First-principles data

Ti4CN [I-4m2, #119] | revTPSS | density of states within about 0.2 eV of the Fermi level 0.509 states/eV per atom
NaAs [P4/mmm, #123] | DFT-PBE | density of states within about 0.2 eV of the Fermi level 0.293 states/eV per atom | mean Fermi velocity 11.07 10⁵ m/s
CuGe2SnO5 [P3m1], +1.5% biaxial strain in the (0001) plane | DFT-PBE | density of states within about 0.2 eV of the Fermi level 0.263 states/eV per atom | spin polarisation near the Fermi level -33.89 % | largest spin moment on one atom 0.126 μB
Sn4C3Ge [P3m1, #156] | rev-vdW-DF2 | density of states within about 0.2 eV of the Fermi level 0.262 states/eV per atom
HfTi3CP3 [R3m, #160] | DFT-PBEsol | density of states within about 0.2 eV of the Fermi level 0.478 states/eV per atom
CdSbTe3 [C2/m, #12] | optB88-vdW (remark: doubtful) | density of states within about 0.2 eV of the Fermi level 0.285 states/eV per atom
VCl3, two-dimensional structure | DFT-PBEsol | density of states within about 0.2 eV of the Fermi level 0.958 states/eV per atom | spin polarisation near the Fermi level 100 % | largest spin moment on one atom 1.773 μB
Fe5Co4Pd [P4/mmm], +0.5% biaxial strain in the (001) plane | DFT-PBEsol | density of states within about 0.2 eV of the Fermi level 0.763 states/eV per atom | spin polarisation near the Fermi level -64.44 % | largest spin moment on one atom 2.848 μB | energy relative to the unstrained cell 0.303 meV/atom | mean in-plane stress, positive in tension 1.090 GPa
VAsF [Cmmm, #65] | DFT-PBEsol (remark: not the ground state) | density of states within about 0.2 eV of the Fermi level 0.661 states/eV per atom | spin polarisation near the Fermi level 59.20 % | largest spin moment on one atom 1.708 μB
SbAl2NP2 [I-4m2, #119] | PBE+D3 (remark: doubtful) | density of states within about 0.2 eV of the Fermi level 0.233 states/eV per atom
Ni6CSi2 [P-62m, #189] | DFT-r2SCAN | density of states within about 0.2 eV of the Fermi level 0.265 states/eV per atom
VW4N5 [I4/m, #87], under 1.5 GPa | DFT-PBE (remark: doubtful) | density of states within about 0.2 eV of the Fermi level 0.526 states/eV per atom | largest spin moment on one atom 1.650 μB
CrPCl [P-6m2, #187], under 6 GPa | r²SCAN+rVV10 | density of states within about 0.2 eV of the Fermi level 0.842 states/eV per atom | spin polarisation near the Fermi level 50.51 % | largest spin moment on one atom 3.822 μB
MoC [P63/mmc, #194], in the unit cell of MoN | r²SCAN+rVV10 | density of states within about 0.2 eV of the Fermi level 0.337 states/eV per atom | mean Fermi velocity 3.779 10⁵ m/s
MgPbBi2 [P4/mmm], +2.4% biaxial strain in the (001) plane | DFT-PBEsol | density of states within about 0.2 eV of the Fermi level 0.488 states/eV per atom | mean in-plane stress, positive in tension 0.947 GPa
Pd3PtSiGe3 [Pm, #6], +2% biaxial (001) strain at constant perpendicular cell length | MS2 | density of states within about 0.2 eV of the Fermi level 0.266 states/eV per atom
Mn3Fe3Sn2N2 [P-4m2], +1.6% biaxial strain in the (100) plane, other dimensions held | DFT-PBE | density of states within about 0.2 eV of the Fermi level 0.838 states/eV per atom | spin polarisation near the Fermi level -16.46 % | largest spin moment on one atom 2.504 μB | energy relative to the unstrained cell 5.190 meV/atom | mean in-plane stress, positive in tension 4.707 GPa
Zn4CdAu2Pt [R-3m, #166] | DFT-PBEsol | density of states within about 0.2 eV of the Fermi level 0.265 states/eV per atom
TaTiSiGe [Pmmm, #47], uniaxial [100] strain of -1% | DFT (LDA) | density of states within about 0.2 eV of the Fermi level 0.472 states/eV per atom
Ni3Pt3CoMn [P-4m2, #115], -1.5% (001) biaxial strain | DFT (LDA) | density of states within about 0.2 eV of the Fermi level 1.420 states/eV per atom | spin polarisation near the Fermi level 43.71 % | largest spin moment on one atom 2.760 μB | energy relative to the unstrained cell 5.849 meV/atom | mean in-plane stress, positive in tension -5.395 GPa
AlNi2Mn [Fm-3m, #225], uniaxial [001] strain of +1.5% | DFT-PBEsol | density of states within about 0.2 eV of the Fermi level 0.666 states/eV per atom | mean Fermi velocity 4.293 10⁵ m/s | spin polarisation near the Fermi level -33.74 % | largest spin moment on one atom 3.192 μB | energy relative to the unstrained cell 0.406 meV/atom | uniaxial stress, positive in tension 0.423 GPa
TaSiCSn [Pmm2, #25], under 20 GPa | LAK | density of states within about 0.2 eV of the Fermi level 0.379 states/eV per atom
SnIn2La [P4/mmm, #123], +0.5% (110) biaxial strain | DFT-PBE (remark: doubtful: the k-mesh, or the interpolation on it, may be too coarse) | density of states within about 0.2 eV of the Fermi level 0.645 states/eV per atom | mean Fermi velocity 4.811 10⁵ m/s
MoHfS4, two-dimensional structure | DFT-PBE | density of states within about 0.2 eV of the Fermi level 0.595 states/eV per atom | spin polarisation near the Fermi level 2.68 %
L10 NiFe [P4/mmm] | DFT-r2SCAN | density of states within about 0.2 eV of the Fermi level 0.593 states/eV per atom | mean Fermi velocity 5.316 10⁵ m/s | spin polarisation near the Fermi level -56.56 % | largest spin moment on one atom 2.910 μB; vs expt.: NiFe (alloy, Fm-3m): ordered moment 2.6 μB (for Fe, neutron diffuse scattering)
MoTiN2 [R-3m, #166] | DFT-PBEsol | density of states within about 0.2 eV of the Fermi level 0.540 states/eV per atom | mean Fermi velocity 5.434 10⁵ m/s
WC-type MoP, uniaxial [11-20] strain of -3% | DFT-PBE | density of states within about 0.2 eV of the Fermi level 0.367 states/eV per atom | mean Fermi velocity 6.497 10⁵ m/s | energy relative to the unstrained cell 11.91 meV/atom | uniaxial stress, positive in tension -8.842 GPa
VRuO4 [Cmmm], +2% biaxial strain in the (001) plane, other dimensions held | DFT-PBE | density of states within about 0.2 eV of the Fermi level 0.629 states/eV per atom | energy relative to the unstrained cell 13.47 meV/atom | mean in-plane stress, positive in tension 10.35 GPa
SnCdP2 [P3m1, #156], under 3 GPa | DFT-PBE | density of states within about 0.2 eV of the Fermi level 0.149 states/eV per atom | mean Fermi velocity 2.696 10⁵ m/s
CdI2-type IrTe2 | DFT (LDA) | density of states within about 0.2 eV of the Fermi level 0.584 states/eV per atom | mean Fermi velocity 5.955 10⁵ m/s
CoIr2Ru3 [P-3m1, #164], uniaxial [0001] strain of +0.75% | DFT-PBEsol | density of states within about 0.2 eV of the Fermi level 1.058 states/eV per atom | spin polarisation near the Fermi level -7.74 % | largest spin moment on one atom 1.312 μB | energy relative to the unstrained cell 1.283 meV/atom | uniaxial stress, positive in tension 4.392 GPa
OsLiO3 [R-3c, #167], +1.5% biaxial (0001) strain at constant perpendicular cell length | DFT-PBE | density of states within about 0.2 eV of the Fermi level 0.568 states/eV per atom | energy relative to the unstrained cell 5.359 meV/atom | mean in-plane stress, positive in tension 6.006 GPa